At the r²SCAN level, CuYO$_{2}$ (R$\bar{3}$m) (on the lattice of LaCuO2) (remark: doubtful) shows a m$_{e}$* of 0.80 m0.

According to PBE+D3, ZnTe (F$\bar{4}$3m) (+3% uniaxial strain along [111], other dimensions held) has a m$_{e}$* of 0.08 m0. In experiments on unstrained ZnTe (F-43m), the electron mass is 0.13 m_e.

At the DFT-LDA level, ZrSiC2 (R3m) shows a m$_{e}$* of 0.50 m0.

At the PBEsol+SOC level, GaBPSb (P3m1) shows a m$_{e}$* of 0.37 m0.

At the DFT-LDA level, BiCoTi (F$\bar{4}$3m) shows a m$_{e}$* of 1.99 m0.

At the r²SCAN level, rock-salt NaCl shows a m$_{e}$* of 0.41 m0.

At the GGA-PBE level, B$_{4}$PN$_{3}$ (Cm) shows a m$_{e}$* of 0.44 m0.

According to WC, sphalerite (ZnS) (-3% biaxial strain in the (001) plane) has a m$_{e}$* of 0.17 m0. Experimentally, unstrained ZnS (zincblende, F-43m) has an electron mass of 0.34 m_e (average mass at zone centre).

According to r²SCAN, RbSe$_{3}$Cl (R3m) (remark: doubtful) has a m$_{e}$* of 1.95 m0.

At the DFT-LDA level, Al$_{2}$InPAs$_{2}$ (I$\bar{4}$m2) (+1.5% biaxial strain in the (001) plane, other dimensions held) shows a m$_{e}$* of 0.09 m0.

According to DFT-LDA, antifluorite Li$_{2}$Te (Fm$\bar{3}$m) (-1.2% uniaxial strain along [111]) has a m$_{e}$* of 0.35 m0.

At the GGA-PBEsol level, ilmenite-type TiMgO$_{3}$ (remark: doubtful) shows a m$_{e}$* of 3.60 m0.

According to GGA-PBE, Al$_{3}$PAs$_{2}$ (I$\bar{4}$m2) (remark: doubtful) has a m$_{e}$* of 0.33 m0.

According to GGA-PBEsol, cubic antiperovskite Ca$_{3}$NSb (-0.8% uniaxial strain along [001]) (remark: doubtful: the gap is so narrow that the bands may be inverted) has a m$_{e}$* of 0.14 m0.

At the mBJ level, B1 NaF (at 1.5 GPa) shows a m$_{e}$* of 0.69 m0.

At the DFT-LDA level, Sn$_{3}$SiO$_{8}$ (Immm) shows a m$_{e}$* of 0.24 m0.

According to GGA-PBEsol, La$_{2}$O$_{2}$Se (P$\bar{3}$m1) (+0.75% uniaxial strain along [0001]) (remark: doubtful) has a m$_{e}$* of 0.86 m0.

According to GGA-PBEsol, zinc-blende AlAs (F-43m) (-0.8% biaxial strain in the (110) plane) (remark: doubtful: the result may have an error that comes from the set-up or the analysis) has a m$_{e}$* of 0.32 m0. Experimentally, unstrained AlAs (F-43m) has an electron mass of 0.71 m_e (density-of-states, X minimum).

At the AM05 level, LiPN2 (I-42d) (+2% uniaxial strain along [100]) shows a m$_{e}$* of 0.46 m0.

According to GGA-PBEsol, CdAs$_{2}$ (I4$_{1}$22) (at 1 GPa) (remark: doubtful: the gap is so narrow that the bands may be inverted) has a m$_{e}$* of 0.20 m0. Experimentally, CdAs2 (I4122) at ambient pressure has an electron mass of 0.2 m_e.

At the r²SCAN level, T2-Al$_{2}$MgC$_{2}$ (P$\bar{3}$m1) shows a m$_{e}$* of 0.35 m0.

At the GGA-PBE level, fluorite CaF$_{2}$ (-0.5% biaxial strain in the (001) plane) shows a m$_{e}$* of 0.56 m0.

At the GGA-PBE level, B$_{2}$AsSb (R3m) (+3% uniaxial strain along [0001]) shows a m$_{e}$* of 0.31 m0.

At the DFT-LDA level, wurtzite CdSe (at 1 GPa) shows a m$_{e}$* of 0.05 m0. When CdSe (P63mc) at ambient pressure is measured, the electron mass is 0.13 m_e (mean value).